{"compound": "Mo3ReS8", "space_group": "Pmm2", "system": "As substituting for S (site 3 of 4), 3.12% As", "method": "rev-vdW-DF2", "remark": "doubtful: the average over energy may be far from the value at the Fermi level itself, and can even change the other way", "DOS within ~0.4 eV of EF [states/eV per atom]": 0.236}
{"compound": "Sc₃Al₂InN₆", "space_group": "Cm, no. 8", "method": "PBEsol", "average volume per atom [Å^3/atom]": 10.5}
{"compound": "Hg₅S₃Te₂", "space_group": "R3m, no. 160", "system": "(112̄0) slab, 6.6 Å thick film", "method": "PBE", "specific surface energy [J/m2]": 0.10}
{"compound": "α-ThSi2-type lanthanum disilicide", "system": "(100) slab, 8.7 Å thick film", "method": "PBE", "specific surface energy [J/m2]": 1.02}
{"compound": "cubic SrTiO3", "space_group": "Pm-3m", "system": "Ga substituting for Ti, 1 in 8", "method": "r²SCAN", "remark": "doubtful", "net spin magnetisation per cell [μ_B]": 0.327, "maximum site-projected spin moment [μ_B]": 0.029}
{"compound": "Ti₂SiGe", "space_group": "C2/m, no. 12", "system": "indium at the silicon position, 14.3% In substitution", "method": "r²SCAN", "unit-cell edge length a [Å]": 5.746, "cell length b [Å]": 7.614, "length of lattice vector c [Å]": 2.883, "average of the 12 shortest interatomic distances from the doping site [Å]": 2.889, "volumetric strain based on volume per atom [%]": 1.812}
{"compound": "Hf₂TiS₆", "space_group": "C2/m, no. 12", "system": "atomically thin sheet, 1L", "method": "SevenNet-l3i5+D3(BJ) (machine-learned potential)", "cleaving energy [J/m2]": 0.44}
{"compound": "LaB₁₂Pb", "space_group": "P4/mmm, no. 123", "system": "neutral vacancy on the boron sublattice (site 1 of 3), 28-atom cell, μi = μi(pure element)", "method": "PBEsol", "defect formation energy [eV]": 3.40}
{"compound": "WN (tungsten mononitride)", "space_group": "P6₃mc, no. 186", "method": "r²SCAN", "unit-cell edge length a [Å]": 2.903, "length of lattice vector c [Å]": 6.443, "calculated density [g/cm³]": 13.97, "nearest-neighbor distance averaged over all atoms [Å]": 1.999, "shortest interatomic contact [Å]": 1.999, "experiment": "WN (phase not stated): density 15940 kg/m³"}
{"compound": "thenardite (anhydrous sodium sulfate)", "space_group": "Fddd, no. 70", "system": "(010) slab, 9.5 Å thick film", "method": "WC", "remark": "doubtful: it includes the strain energy of another functional's geometry", "specific surface energy [J/m2]": 0.44}
{"compound": "HfTiSi₄", "space_group": "Amm2, no. 38", "system": "(010) slab, 7.2 Å thick film", "method": "vdW-DF-C09", "vacuum work function [eV]": 4.35}
{"compound": "Li₂MnO₂", "space_group": "P3̄m1, no. 164", "system": "(0001) slab, 5.2 Å thick film", "method": "MACE-MPA-0 (machine-learned potential)", "specific surface energy [J/m2]": 0.43}
{"compound": "TaTe2", "space_group": "R-3m", "system": "sheet, 2 layers", "method": "PBE+D3(BJ)", "nearest-neighbor distance averaged over all atoms [Å]": 2.790, "geometric thickness (center to center of the outermost atoms) [Å]": 10.57, "mean interlayer spacing ⟨d⟩ [Å]": 6.861}
{"compound": "GaTeCl", "system": "silicon at the gallium position in a sheet, 1-in-12 replacement", "method": "r²SCAN", "computed max. energy gap near EF [eV]": 1.546, "computed E_gap (HOMO-LUMO) [eV]": 0.746}
{"compound": "In₂CTe", "space_group": "R3m, no. 160", "system": "(112̄0) slab, 7.9 Å thick film", "method": "PBEsol", "nearest-neighbor distance averaged over all atoms [Å]": 2.318, "film thickness (nucleus to nucleus) [Å]": 6.859, "shortest interatomic contact [Å]": 2.109}
{"compound": "zinc blende SnGe", "method": "SevenNet-l3i5 (machine-learned potential)", "mixing energy relative to Ge and Sn in the Fd3̄m structure [meV per atom]": 7.109}
{"compound": "RuNiSi₂", "space_group": "P4/mmm, no. 123", "system": "(110) slab, 6.2 Å thick film", "method": "PBEsol", "DOS within ~0.2 eV of EF [states/eV per atom]": 0.507}
{"compound": "Sb₄SSeTe₄", "space_group": "Cm, no. 8", "system": "atomically thin sheet, layer count 2", "method": "PBE+D3(BJ)", "remark": "doubtful", "electron affinity [eV]": 5.09}
{"compound": "hieratite (potassium silicofluoride)", "system": "(110) slab, 8.6 Å thick film", "method": "PBEsol", "electron affinity [eV]": 1.44}
{"compound": "Hg₅ZnSe₃Te₃", "space_group": "Cm, no. 8", "method": "Stillinger-Weber (force field)", "shear modulus (VRH average) [GPa]": 17.62, "VRH-averaged elastic modulus E [GPa]": 47.26, "ω_max(Γ) of the simulation cell [cm⁻¹]": 283.0, "Poisson's ratio (Hill)": 0.341, "longitudinal sound velocity vl (polycrystalline) [km s⁻¹]": 3.060, "aggregate shear-wave velocity VS [km s⁻¹]": 1.502}
{"compound": "β-indium(II) selenide", "method": "PBE+D3(BJ)", "formation energy [eV atom⁻¹]": -0.48, "experiment": "InSe (R3m): formation enthalpy -118 kJ/mol (at 298 K)"}
{"compound": "Ti₂CS MAX phase", "system": "neutral interstitial carbon, cell size N_atoms = 32", "method": "LDA", "DOS within ~0.4 eV of EF [states/eV per atom]": 0.343}
{"compound": "InGa3Se3S", "space_group": "P3m1", "method": "PBE+D3(BJ)", "unit-cell edge length a [Å]": 3.795, "length of lattice vector c [Å]": 15.92}
{"compound": "NbS₂Cl₂", "space_group": "C2/m, no. 12", "system": "neutral vacancy on the niobium sublattice, cell size N_atoms = 30", "method": "HSE06", "computed max. energy gap near EF [eV]": 1.013, "computed E_gap (HOMO-LUMO) [eV]": 0.055, "maximum site-projected spin moment [μ_B]": 0.205, "experiment": "undoped NbS2Cl2 (C2/m): band gap 1.89 eV (single crystal, 298 K, indirect, optical absorption)"}
{"compound": "WSSe", "space_group": "P3̄m1, no. 164", "system": "atomically thin sheet, layer count 2", "method": "HSEsol", "computed energy gap [eV]": 1.89, "experiment": "WSSe (P3m1): optical gap 1.84 eV (film, 1 layer, photoluminescence band centre)"}
{"compound": "Sr4MgZnB4O12", "space_group": "C2/m", "method": "MACE-MPA-0+D3(BJ) (machine-learned potential)", "average volume per atom [Å^3/atom]": 11.6}
{"compound": "ZnSe", "system": "(110) film, about 12 Å thick, with O for the outermost Se", "method": "PBEsol", "electron affinity [eV]": 4.78}
{"compound": "TaSiC₂", "space_group": "P6₃mc, no. 186", "system": "(101̄0) slab, 5.5 Å thick film", "method": "PBE", "ionization potential (IP) [eV]": 4.99}
{"compound": "chalcopyrite magnesium silicon arsenide", "system": "(110) slab, 6.3 Å thick film", "method": "PBEsol", "specific surface energy [J/m2]": 0.72}
{"compound": "β-Si3N4", "space_group": "P63/m", "system": "(0001) surface, 5.9 Å film", "method": "PBE", "ionization potential (IP) [eV]": 6.16}
{"compound": "La₃LuO₆", "space_group": "Cm, no. 8", "system": "neutral vacancy on the oxygen sublattice (site 5 of 6), cell size N_atoms = 30", "method": "HSE06", "computed max. energy gap near EF [eV]": 3.765, "computed E_gap (HOMO-LUMO) [eV]": 1.080}
{"compound": "SiPb", "space_group": "P6₃mc, no. 186", "system": "(112̄0) slab, 8.8 Å thick film", "method": "PBE+D3(BJ)", "remark": "doubtful: it includes the strain energy of another functional's geometry", "specific surface energy [J/m2]": 0.71}